DFT results

Mg2NiZn (Fm-3m) by vdW-DF-C09 → volume per atom 15.0 A^3/atom
CuPt-ordered GaAlAs2 (R3m) by GGA-PBEsol → volume per atom 22.8 A^3/atom
Sc2SiGeSe6 (R3), -4.5% biaxial strain in the (0001) plane by MACE-MPA-0+D3(BJ) (machine-learned potential) → volume per atom 22.1 A^3/atom
A15 Nb3Si (Pm-3n), -0.5% uniaxial strain along [110] by r2SCAN meta-GGA → volume per atom 16.5 A^3/atom [experiment: unstrained Nb3Si (Pm-3m): volume = 18.79 Å³/atom (diffraction)]
Ga3AlN3Sb (Cm) by HSE06 hybrid DFT → volume per atom 14.5 A^3/atom
AgScO2 (R-3m) by HSE06 hybrid DFT → volume per atom 17.9 A^3/atom
GaSbS2 (P2/c) by HSE06 hybrid DFT → volume per atom 21.7 A^3/atom
RbNaBe2P2 (P4mm) by r2SCAN+D4 → volume per atom 19.6 A^3/atom